Calculated properties

When orthorhombic GeSi (Pmma) (under biaxial strain of -2% in the (010) plane) is calculated with PET-OMAD-S (machine-learned potential) (remark: without LO-TO splitting), the highest phonon wavenumber at q = 0 (without LO–TO splitting) is 500 cm^-1. Experimentally, Si0.5Ge0.5 (diamond-type random alloy, Fd-3m) has a highest zone-centre phonon of 490 cm⁻¹ (film, 300 K, Raman scattering). When trigonal niobium disulphide (P-3m1) is calculated with optB88-vdW (remark: without LO-TO splitting), the highest phonon wavenumber at q = 0 (without LO–TO splitting) is 387 cm^-1. In experiments on NbS2 (3-layer polytype, R3m), the highest zone-centre phonon is 450 cm⁻¹ (Raman spectroscopy). When trigonal As6B2Ga3In (P3m1) is calculated with PET-OMAD-S (machine-learned potential) (remark: without LO-TO splitting), the highest phonon wavenumber at q = 0 (without LO–TO splitting) is 596 cm^-1. When cubic Ti-Fe compound TiFe (Pm-3m) is calculated with PET-OMat-S (machine-learned potential) (remark: without LO-TO splitting), the highest phonon wavenumber at q = 0 (without LO–TO splitting) is 235 cm^-1. When monoclinic cadmium mercury zinc telluride (CdHgZnTe3) (Cm) is calculated with Stillinger-Weber (force field) (remark: without LO-TO splitting), the highest phonon wavenumber at q = 0 (without LO–TO splitting) is 259 cm^-1. We ran DFT (PBE) on rhombohedral C5Si3Zr2 (R3m) (remark: without LO-TO splitting) and found that its highest phonon wavenumber at q = 0 (without LO–TO splitting) is 827 cm^-1. When c-boron nitride (under biaxial strain of -1% in the (001) plane) is calculated with DFT (PBE) (remark: without LO-TO splitting), the highest phonon wavenumber at q = 0 (without LO–TO splitting) is 1049 cm^-1. Measurements on unstrained BN (F-43m) find a highest zone-centre phonon of 1054 cm⁻¹. We ran GFN1-xTB (tight binding) on MnP-type nickel monosilicide (Pnma) (+1.2% [001] uniaxial strain) (remark: doubtful: it relaxed to a cell whose proportions differ from the given one's by over 8%; without LO-TO splitting) and found that its highest phonon wavenumber at q = 0 (without LO–TO splitting) is 291 cm^-1. When NiSi (Pnma) is measured, the highest zone-centre phonon is 398 cm⁻¹ (film, Raman scattering at room temperature). When Sr2CaMoO6 (Fm-3m) is calculated with SevenNet-0 (machine-learned potential) (remark: without LO-TO splitting), the highest phonon wavenumber at q = 0 (without LO–TO splitting) is 814 cm^-1. We ran SevenNet-0 (machine-learned potential) on orthorhombic NbOSe (Cmmm) (remark: without LO-TO splitting) and found that its highest phonon wavenumber at q = 0 (without LO–TO splitting) is 466 cm^-1. When tetragonal gold bismuth oxide (AuBiO2) (P4mm) is calculated with DFT (PBE) (remark: without LO-TO splitting), the highest phonon wavenumber at q = 0 (without LO–TO splitting) is 359 cm^-1. We ran PET-MAD-S 1.6 (machine-learned potential) on hcp Ir (P63/mmc) (-2% biaxial strain in the (0001) plane) (remark: without LO-TO splitting) and found that its highest phonon wavenumber at q = 0 (without LO–TO splitting) is 205 cm^-1. We ran r2SCAN meta-GGA on a two-dimensional crystal of GeS2Se2Sn (remark: without LO-TO splitting) and found that its highest phonon wavenumber at q = 0 (without LO–TO splitting) is 351 cm^-1. We ran MACE-MPA-0 (machine-learned potential) on hexagonal delafossite copper scandium oxide (remark: without LO-TO splitting) and found that its highest phonon wavenumber at q = 0 (without LO–TO splitting) is 720 cm^-1. We ran MACE-MPA-0 (machine-learned potential) on Mo2TiNbN4 (Pmmm) (remark: without LO-TO splitting) and found that its highest phonon wavenumber at q = 0 (without LO–TO splitting) is 434 cm^-1. We ran DFT (PBEsol) on MnTe (Fm-3m) (remark: without LO-TO splitting) and found that its highest phonon wavenumber at q = 0 (without LO–TO splitting) is 151 cm^-1. As measured, MnTe (F-43m) has a highest zone-centre phonon of 190 cm⁻¹ (film, 17 K, Raman scattering). When tetragonal indium aluminum antimonide (In6AlSb7) (I-4m2) is calculated with PET-OMAD-S (machine-learned potential) (remark: without LO-TO splitting), the highest phonon wavenumber at q = 0 (without LO–TO splitting) is 300 cm^-1. We ran MACE-MPA-0+D3(BJ) (machine-learned potential) on wurtzite indium(III) antimonide (remark: without LO-TO splitting) and found that its highest phonon wavenumber at q = 0 (without LO–TO splitting) is 182 cm^-1. In experiments on InSb (zincblende, F-43m), the highest zone-centre phonon is 179.6 cm⁻¹ (300 K, polarized micro-Raman). When trigonal AsCdMg2P (P3m1) (under biaxial strain of +2.4% in the (0001) plane) is calculated with SevenNet-l3i5 (machine-learned potential) (remark: without LO-TO splitting), the highest phonon wavenumber at q = 0 (without LO–TO splitting) is 258 cm^-1. We ran DFT (PBE) on tetragonal aluminium vanadate (I-4m2) (remark: without LO-TO splitting) and found that its highest phonon wavenumber at q = 0 (without LO–TO splitting) is 714 cm^-1. We ran MACE-MPA-0 (machine-learned potential) on tetragonal Pt-Zn-Ag compound Pt2ZnAg (P4/mmm) (under biaxial strain of -1% in the (001) plane) (remark: without LO-TO splitting) and found that its highest phonon wavenumber at q = 0 (without LO–TO splitting) is 179 cm^-1. When tetragonal Co-Zn compound CoZn3 (P4_2/mnm) is calculated with SevenNet-l3i5 (machine-learned potential) (remark: without LO-TO splitting), the highest phonon wavenumber at q = 0 (without LO–TO splitting) is 353 cm^-1. When tetragonal PTO (biaxially strained by +2% in the (001) plane, cell otherwise fixed) is calculated with DFT (PBEsol) (remark: without LO-TO splitting), the highest phonon wavenumber at q = 0 (without LO–TO splitting) is 664 cm^-1. When unstrained PbTiO3 (tetragonal perovskite, P4mm) is measured, the highest zone-centre phonon is 626.8 cm⁻¹ (ceramic, 300 K, unpolarised Raman). We ran DFT (PBEsol) on orthorhombic barium tin zirconium oxide (BaSnZr2O6) (Amm2) (remark: without LO-TO splitting) and found that its highest phonon wavenumber at q = 0 (without LO–TO splitting) is 717 cm^-1.